First-principles data

Q: What does PBEsol+D3(BJ) give for a 2D form of BiSbTe3 (parallel-stacked bilayer with Te directly above non-interfacial Te) (remark: doubtful)?
A: The VBM depth below vacuum is 4.80 eV.

Task: estimate the PBE result for MnFeNi2Ge2 [P-3m1] (1 + 1 superlattice).
Answer: E_f -0.19 eV atom⁻¹

Task: estimate the optB88-vdW result for HfZr2MoC4 [Cm].
Answer: DOS near EF (about ±0.4 eV) 0.337 states/eV per atom

Task: estimate the PBEsol result for a 2D form of tantalum diselenide (bilayer, 0° twist, Se atop Se).
Answer: WF 5.46 eV

In the lab, WN (phase not stated) shows a formation enthalpy of -24 kJ/mol.
Q: What does PET-OMat-S (machine-learned potential) give for tungsten mononitride [P63/mmc, hexagonal]?
A: The E_f is -0.28 eV atom⁻¹.

Q: What does SevenNet-l3i5 (machine-learned potential) give for tantalum dioxyfluoride [P4/mmm, tetragonal]?
A: The average volume per atom is 15.5 Å³/atom.

When CsCl (Pm-3m) is measured, the band gap is 8.3 eV.
Q: What does GW (G₀W₀@PBE) give for rock-salt CsCl [Fm-3m]?
A: The calculated band gap Eg is 7.54 eV.

Task: estimate the PBE result for FeMo [P4/nmm, tetragonal] ((2,2) superlattice) (remark: not the ground state).
Answer: orientation-averaged ρλ product 7.730 10⁻¹⁶ Ω m², in-plane ρ0 × λ (⊥ c) 7.726 10⁻¹⁶ Ω m² and ρ × λ parallel to the c axis 7.736 10⁻¹⁶ Ω m²

Q: What does rev-vdW-DF2 give for a 2D form of carbon (2L, θ = 0°, C-over-hollow registry)?
A: The WF is 4.46 eV.

Q: What does LDA give for a 2D form of ScSbSe2Te (bilayer, 180° twist, Te on top of Se) (remark: doubtful)?
A: The VBM depth below vacuum is 4.23 eV.

Task: estimate the PBE result for InGaAsP [Pmm2, orthorhombic] ((1,1) superlattice).
Answer: average bond length from In to its 4 closest atoms 2.603 Å

Q: What does GW (G₀W₀@PBE) give for TaNbO4F2 [P4/mmm, tetragonal] ((1,1) superlattice)?
A: The calculated band gap Eg is 2.47 eV.

Task: estimate the PBE result for Li2Mg2BiAs [P21/m, monoclinic] ((2,2) superlattice) (remark: doubtful: it includes the strain energy of another functional's geometry).
Answer: E_f -0.52 eV atom⁻¹

Task: estimate the PBEsol result for GaAlSbAs [Pm, monoclinic] ((1,1) superlattice) (remark: doubtful: it includes the strain energy of another functional's geometry).
Answer: E_f -0.21 eV atom⁻¹

Q: What does PBEsol give for alumina [Cmc21, orthorhombic] (remark: doubtful)?
A: The direction-averaged hole mass mh (harmonic mean) is 7.755 m_e.

Task: estimate the MACE-MPA-0 (machine-learned potential) result for HfVAl2Sb2 [F222].
Answer: highest Γ-point phonon frequency of the simulation cell 269.5 cm⁻¹

Q: What does r2SCAN give for anti-Ruddlesden–Popper Ca4As2O [I4/mmm]?
A: The direction-averaged hole mass mh (harmonic mean) is 0.503 m_e.

Q: What does PET-MAD-S 1.6 (machine-learned potential) give for BaAgAs [P63/mmc, hexagonal]?
A: The E_f is -0.96 eV atom⁻¹.

Q: What does PBE give for Zr3CN [R-3]?
A: The E_f is -1.16 eV atom⁻¹.

Q: What does PET-MAD-S 1.6 (machine-learned potential) give for TiW2VC2 [Pm, monoclinic]?
A: The Debye temperature from elastic wave velocities is 442.7 K.

Q: What does PET-OMAD-S+D3(BJ) (machine-learned potential) give for HfSnCl8 [P2] (1 + 1 superlattice)?
A: The average volume per atom is 25.4 Å³/atom.

Task: estimate the MS2 result for Cs2Sn2IBr4Cl [P4/mmm, tetragonal] ((1,1) superlattice) (remark: doubtful: it includes the strain energy of another functional's geometry).
Answer: E_f -1.31 eV atom⁻¹

Q: What does PBE+D3(BJ) give for RbNaLi2Se4 [P-6m2] (3 + 3 superlattice)?
A: The conduction-band effective mass is 0.49 m_e.

Task: estimate the PBE+D3(BJ) result for a 2D form of molybdenum disulfide (bilayer, 180° twist, S on top of Mo).
Answer: electron affinity (EA) 4.24 eV

Q: What does PBE give for PbSnSTe [R3m, rhombohedral]?
A: The average volume per atom is 29.7 Å³/atom.

Q: What does PBE+D3 give for a sheet of InTe (two layers, parallel, Te over a hollow)?
A: The electron affinity (EA) is 4.03 eV.

Q: What does PBEsol give for InAl2N2Sb [Imm2]?
A: The DOS near EF (about ±0.4 eV) is 0.179 states/eV per atom.

Task: estimate the HSE06@PBE result for ordered LaBr1.5Cl1.5 [P-6, hexagonal] ((3,3) superlattice).
Answer: calculated band gap Eg 5.79 eV

Task: estimate the PBE result for BaSrMg4Bi4 [P-3m1, trigonal] ((1,1) superlattice).
Answer: E_f -0.61 eV atom⁻¹

Task: estimate the HSE06@PBE result for ordered Al0.5Ga0.5As [P3m1, trigonal] ((2,2) superlattice).
Answer: calculated band gap Eg 1.73 eV

When LiAg (Pm-3m) is measured, the volume is 15.90 Å³/atom (diffraction).
Task: estimate the PBEsol result for LiAg [P-3m1, trigonal] ((3,3) superlattice).
Answer: average volume per atom 17.0 Å³/atom

Task: estimate the r2SCAN+D3(BJ) result for a 2D form of SnSSe (bilayer, parallel stacking, Se over Sn).
Answer: adhesion energy between the two layers 0.259 J/m2